Computed values

1. fluorite-type SrCl2 in Fm-3m: DFT (PBEsol) lattice constant a 6.914 Å, density 3.186 g/cm³, mean distance to the nearest neighbour 2.994 Å; vs measured: a = 6.98 Å (C1 (fluorite or antifluorite type)), density 3.05 g/cm³ (288 to 298 K)
2. magnesium silver antimonide in F-43m, at 6 GPa: DFT (PBEsol) lattice constant a 6.312 Å, density 6.707 g/cm³, mean distance to the nearest neighbour 2.733 Å, shortest distance from Mg to its first shell of neighbours 2.733 Å, longest distance from Mg to its first shell of neighbours 2.733 Å, change in volume -7.193 %
3. CsCl-type IrAl, at 4 GPa: DFT (PBEsol) lattice constant a 2.974 Å, density 13.84 g/cm³, mean distance to the nearest neighbour 2.575 Å, shortest distance from Al to its first shell of neighbours 2.575 Å, longest distance from Al to its first shell of neighbours 2.575 Å, change in volume -1.554 %; vs measured: IrAl (B2, Pm-3m) at ambient pressure: a = 2.985 Å; IrAl (Pm-3m) at ambient pressure: density 13.709 g/cm³ (X-ray)
4. B3 zinc monoxide, at 6 GPa: DFT (PBEsol) lattice constant a 4.494 Å, density 5.954 g/cm³, mean distance to the nearest neighbour 1.946 Å, shortest distance from O to its first shell of neighbours 1.946 Å, longest distance from O to its first shell of neighbours 1.946 Å, change in volume -3.677 %; vs measured: ZnO (wurtzite, P63mc) at ambient pressure: density 5.7 g/cm³ (300 K); ZnO (zinc blende, F-43m) at ambient pressure: a = 4.463 Å
5. zinc blende aluminum monophosphide: DFT (PBEsol) lattice constant a 5.471 Å, density 2.350 g/cm³, mean distance to the nearest neighbour 2.369 Å, mean distance from Al to its 4 nearest neighbours 2.369 Å; vs measured: a = 5.467 Å (cubic, 298 K), density 2.38 g/cm³ (298 K)
6. clausthalite (lead monoselenide): DFT (PBEsol) lattice constant a 6.098 Å, density 8.384 g/cm³, mean distance to the nearest neighbour 3.049 Å, shortest distance from Pb to its first shell of neighbours 3.049 Å, longest distance from Pb to its first shell of neighbours 3.049 Å; vs measured: a = 6.13 Å (cubic), density 8.284 g/cm³ (clausthalite, single crystal)
7. δ′-niobium(III) nitride, biaxial ε_∥ = +2.4%, (0001) plane: DFT (PBEsol) lattice constant a 3.029 Å, lattice constant c 5.438 Å, density 8.217 g/cm³, mean distance to the nearest neighbour 2.215 Å, shortest distance from N to its first shell of neighbours 2.215 Å, longest distance from N to its first shell of neighbours 2.215 Å; vs measured: unstrained NbN (NaCl type, Fm-3m): density 8.4 g/cm³; unstrained NbN (δ', anti-NiAs type, P63/mmc): a = 2.968, c = 5.535 Å (nominal formula, NbNx)
8. NiAs-type SnCu: DFT (PBEsol) lattice constant a 4.119 Å, lattice constant c 4.987 Å, density 8.260 g/cm³, mean distance to the nearest neighbour 2.589 Å; vs measured: a = 4.198, c = 5.096 Å (NiAs type, 298 K)
9. β-trilithium antimonide, at 1.5 GPa: r2SCAN meta-GGA lattice constant a 6.449 Å, density 3.530 g/cm³, mean distance to the nearest neighbour 2.793 Å, shortest distance from Li to its first shell of neighbours 2.793 Å, longest distance from Li to its first shell of neighbours 2.793 Å, change in volume -3.731 %; vs measured: Li3Sb (β, BiF3 type, Fm-3m) at ambient pressure: density 3.34 g/cm³ (X-ray density); Li3Sb (β, cubic, Fm-3m) at ambient pressure: a = 6.56 Å
10. B3 beryllium telluride: DFT (PBEsol) lattice constant a 5.612 Å, density 5.134 g/cm³, mean distance to the nearest neighbour 2.430 Å; vs measured: a = 5.61 Å (sphalerite), density 5.09 g/cm³
11. RbLaO2 in R-3m, at 2.5 GPa: DFT (PBEsol) lattice constant a 3.682 Å, lattice constant c 19.07 Å, density 5.704 g/cm³, mean distance to the nearest neighbour 2.552 Å, shortest distance from O to its first shell of neighbours 2.429 Å, longest distance from O to its first shell of neighbours 2.429 Å; vs measured: RbLaO2 (R-3m) at ambient pressure: a = 3.739, c = 19.64 Å (diffraction)
12. hexagonal dilithium peroxide, at 6 GPa: DFT (PBEsol) lattice constant a 3.058 Å, lattice constant c 7.384 Å, density 2.548 g/cm³, mean distance to the nearest neighbour 1.761 Å, shortest distance from Li to its first shell of neighbours 1.923 Å, longest distance from Li to its first shell of neighbours 2.071 Å; vs measured: LiO (P63/mmc) at ambient pressure: density 2.26 g/cm³; LiO (P63/mmc) at ambient pressure: a = 3.164, c = 7.724 Å (diffraction)
13. magnesium monoxide in Fm-3m: DFT (PBEsol) lattice constant a 4.210 Å, density 3.589 g/cm³, mean distance to the nearest neighbour 2.105 Å, mean distance from Mg to its 6 nearest neighbours 2.105 Å; vs measured: a = 4.21 Å (rock-salt, 298 K), density 3.58 g/cm³ (Irtran 5)
14. RhCuAl2 in Fm-3m: DFT (PBEsol) lattice constant a 5.942 Å, density 6.978 g/cm³, mean distance to the nearest neighbour 2.573 Å
15. γ-TiCu, biaxial ε_∥ = +1%, (001) plane: DFT (PBEsol) lattice constant a 3.109 Å, lattice constant c 5.771 Å, density 6.634 g/cm³, mean distance to the nearest neighbour 2.576 Å, shortest distance from Ti to its first shell of neighbours 2.611 Å, longest distance from Ti to its first shell of neighbours 3.109 Å; vs measured: unstrained TiCu (θ-TiCu, P4/nmm): a = 3.118, c = 5.921 Å; unstrained TiCu (amorphous): density 6.25 g/cm³
16. Zr3TiN4 in Cmmm: DFT (PBEsol) lattice constant a 6.321 Å, lattice constant b 8.953 Å, lattice constant c 3.170 Å, density 6.989 g/cm³, mean distance to the nearest neighbour 2.214 Å